compound	symmetry	system	method	remark	computed band gap [eV]	lab value
SnMg$_2$SiN$_4$	I$\bar{4}$2m	-3% uniaxial deformation along [100]	r2SCANh	-	2.59	-
PbGe$_2$Si$_2$	R3m	same cell size and shape as SnGe$_2$Si$_2$	HISS	doubtful	0.35	-
Cu$_2$Sb	P4/nmm	-	HISS	-	0.00	band gap 0 eV (a metal, no gap)
Ti$_2$BiNaO$_6$	C2/m	-	HSE06	-	4.11	Bi0.5Na0.5TiO3 (rhombohedral perovskite, R3c): band gap 3.3 eV
Tl$_2$LaAcSe$_2$S$_2$	P2/m	+2.25% shear deformation between [010] and [100]	r2SCAN+SOC	-	2.13	-
MgVO3	Cmcm	+1.6% biaxial strain in the (100) plane, other dimensions held	HISS	-	5.35	-
AlInLi$_2$Se$_3$S	P1	-	HSE06	-	3.36	-
RbK3S2	P-4m2	-	r2SCAN	-	2.56	-
MoSTe	R3m	-	LDA (VWN)	-	0.45	-
NbCoO$_3$	R$\bar{3}$	-	r2SCAN+rVV10	not the ground state	0.58	-
SnNi$_2$Pd	P4/mmm	-	HSE06	-	0.00	-
PbGeSi$_4$	Imm2	-	HSE06	-	0.64	-